How well do first-principles methods describe δ-WC?

Band gap
- calculated, vdW-DF-C09: 0.00 eV
- calculated, PBE: 0.00 eV
- calculated, LDA: 0.00 eV
- calculated, WC+SOC: 0.00 eV
- calculated, HSE06: 0.00 eV
- calculated, optPBE-vdW: 0.00 eV
- calculated, HSE12: 0.00 eV
- calculated, WC: 0.00 eV
- calculated, MS1: 0.00 eV
- calculated, TPSS: 0.00 eV
- calculated, rev-vdW-DF2: 0.00 eV
- calculated, LAK: 0.00 eV
- calculated, rVV10: 0.00 eV
- calculated, PBEsol: 0.00 eV
- measured: 0 eV (a metal, no gap)

Volume
- calculated, HSE06: 10.28 Å³/atom
- calculated, HISS: 10.17 Å³/atom
- calculated, SOGGA: 10.25 Å³/atom
- calculated, HSEsol: 10.15 Å³/atom
- calculated, LAK: 10.57 Å³/atom
- calculated, HSE12s: 10.22 Å³/atom
- calculated, OFR2: 10.43 Å³/atom
- calculated, PBE: 10.53 Å³/atom
- calculated, LDA: 10.13 Å³/atom
- calculated, r2SCAN+D3: 10.33 Å³/atom
- calculated, r²SCAN: 10.42 Å³/atom
- calculated, PET-OMAD-S (machine-learned potential): 10.32 Å³/atom
- calculated, PBE0: 10.29 Å³/atom
- calculated, r2SCAN+D4: 10.36 Å³/atom
- measured: 10.32 Å³/atom (diffraction)
- measured: 10.38 Å³/atom (diffraction)
- measured: 10.38 Å³/atom (300 K, diffraction)

Poisson's ratio
- calculated, vdW-DF-cx: 0.209
- calculated, PBEsol: 0.209
- calculated, PBE0: 0.197
- calculated, OFR2: 0.211
- calculated, r2SCAN+rVV10: 0.205
- calculated, BEEF-vdW: 0.204
- calculated, r²SCAN: 0.205
- calculated, HSE06: 0.198
- calculated, PBE: 0.204
- calculated, optB88-vdW: 0.21
- calculated, revPBE+D3: 0.203
- calculated, PET-OMat-S (machine-learned potential): 0.216
- calculated, vdW-DF2: 0.204
- calculated, PBE+D3: 0.206
- measured: 0.22 (298 K)
- measured: 0.21 (ceramic, typical value)

C33
- calculated, PBE: 945 GPa
- calculated, revTPSS: 978 GPa
- calculated, HSE06: 1067 GPa
- calculated, r²SCAN: 993.3 GPa
- calculated, PBE0: 1078 GPa
- calculated, MACE-MPA-0 (machine-learned potential): 942.7 GPa
- calculated, PET-OMat-S (machine-learned potential): 922.7 GPa
- calculated, PET-OMAD-S (machine-learned potential): 844.9 GPa
- calculated, LDA: 1022 GPa
- calculated, PBEsol: 987.9 GPa
- calculated, r2SCANh: 1042 GPa
- calculated, vdW-DF2: 835 GPa
- calculated, BLYP: 871 GPa
- calculated, HISS: 1151 GPa
- measured: 972 GPa (single crystal, ultrasonic pulse-echo)

Bulk modulus
- calculated, PBE: 386 GPa
- calculated, r2SCAN0: 439 GPa
- calculated, OFR2: 398 GPa
- calculated, HSEsol: 441 GPa
- calculated, the RPA on the bulk modulus (on r2SCAN's orbitals): 404 GPa
- calculated, HSE06: 426.4 GPa
- calculated, r2SCAN+rVV10: 410 GPa
- calculated, r²SCAN: 404 GPa
- calculated, PBEsol: 410 GPa
- calculated, revPBE+D3: 408 GPa
- calculated, rev-vdW-DF2: 394 GPa
- calculated, r2SCAN+D3: 412 GPa
- calculated, LDA: 425 GPa
- calculated, PBE0: 429 GPa
- measured: 384 GPa (WC type)